Calculations on the (100) surface of Mg2Rh2Si (P4/mbm) (12.1 Å film) with HSE06 yield a calculated band gap of 0.00 eV. Calculations on Ga6P5Sb (Cm) with PBEsol yield a calculated band gap of 0.43 eV. With HSE06+D3, we obtain for β-V2O5 (P21/m) a calculated band gap of 2.99 eV. Measurements on V2O5 (Pmmn) find a band gap of 2.23 eV. Calculations on an atomically thin sheet of ordered HfS1.5Se0.5 (Pm) (2L) with HSE06+D3 yield a calculated band gap of 1.65 eV. With r2SCAN, we obtain for the ordered CdSe0.5Te0.5(010) surface (Cm) (4.5 Å thick) a calculated band gap of 2.58 eV. Calculations on BiPS (P1) with evGW@r2SCAN (remark: doubtful: the cells may differ in a second way, such as a distortion that only some of them made, so their differences needn't come from the stated change) yield a calculated band gap of 0.81 eV. Calculations on the AuAg4(110) surface (I4/mmm) (8.1 Å thick) with HSE06 yield a calculated band gap of 0.00 eV. With rev-vdW-DF2, we obtain for a sheet of TiSnTaS6 (Cm) (1 layer) a calculated band gap of 0.00 eV. Calculations on CaCu4SbAs (Cmmm) with HSE06 yield a calculated band gap of 0.00 eV. With HSE06, we obtain for TaRu3Si2 (P4/mmm) a calculated band gap of 0.00 eV. With HSE06+D3(BJ), we obtain for SbAs3 (Fdd2) a calculated band gap of 0.00 eV. With HSE06, we obtain for the HfW2RuO8(010) surface (Cmm2) (3.4 Å thick) a calculated band gap of 1.13 eV. Calculations on PtSi2 (Pnnm) with HSE12+SOC yield a calculated band gap of 0.00 eV. With HSE06, we obtain for Sr3GeO (Imma) a calculated band gap of 0.58 eV. With N12-SX, we obtain for the RbGaP(010) surface (C2/m) (7.9 Å thick) a calculated band gap of 1.06 eV. With PBEsol, we obtain for the Cs2NaFeCl6 double perovskite(110) surface (7.3 Å thick) a calculated band gap of 0.76 eV. As measured, bulk Cs2NaFeCl6 (Fm-3m) has a band gap of 2.07 eV. Calculations on TaPt2SSe5 (Cm) with LDA yield a calculated band gap of 0.00 eV. With LDA, we obtain for the BaAgSi(11-20) surface (P63/mmc) (6.6 Å thick) a calculated band gap of 0.00 eV. Calculations on the Zn3SSe2(010) surface (Cc) (17.6 Å thick) with HISS yield a calculated band gap of 3.27 eV. Calculations on ZrTi6Ge4 (R-3m) with HSE06 yield a calculated band gap of 0.00 eV. With mBEEF, we obtain for La2Pd2Te (P4/mbm) a calculated band gap of 0.00 eV. Calculations on Ag2InAsSe4 (Aem2) with HSE06 yield a calculated band gap of 1.82 eV. Calculations on the Heusler DyAg2In(110) surface (4.9 Å thick) with PBEsol+D3(BJ)+U yield a calculated band gap of 0.00 eV. With vdW-DF-cx, we obtain for the ordered Mg0.5Zn0.5Se(100) surface (Pmn21) (4.1 Å thick) a calculated band gap of 2.99 eV. Calculations on the Cd2ZnS2Te(11-20) surface (P3m1) (8.3 Å thick) with LDA yield a calculated band gap of 1.44 eV. Calculations on the GeSi6C(11-20) surface (R3m) (3.7 Å thick) with BLYP yield a calculated band gap of 0.57 eV. With HISS, we obtain for the SrMgZn2F8(010) surface (Cmmm) (10.6 Å thick) a calculated band gap of 7.66 eV. Calculations on the (110) surface of Sr2PdAg (P4/mmm) (5.3 Å film) with HISS yield a calculated band gap of 0.00 eV. Calculations on the RhPt2Zn(100) surface (I4/mmm) (3.8 Å thick) with optPBE-vdW yield a calculated band gap of 0.00 eV. Calculations on CuGeO3 (C2/m) with EV93 (remark: not the ground state) yield a calculated band gap of 0.55 eV. As measured, CuGeO3 (Pmma) has an optical gap of 3.5 eV (roughly, at an unstated temperature, from the absorption edge). Calculations on CsIO3 (Pmn21) with HSE06 yield a calculated band gap of 4.48 eV. As measured, CsIO3 (R3m) has a band gap of 4.2 eV (powder). With BEEF-vdW, we obtain for the Sn6S2SeTe3(010) surface (C2/m) (12.9 Å thick) a calculated band gap of 0.67 eV.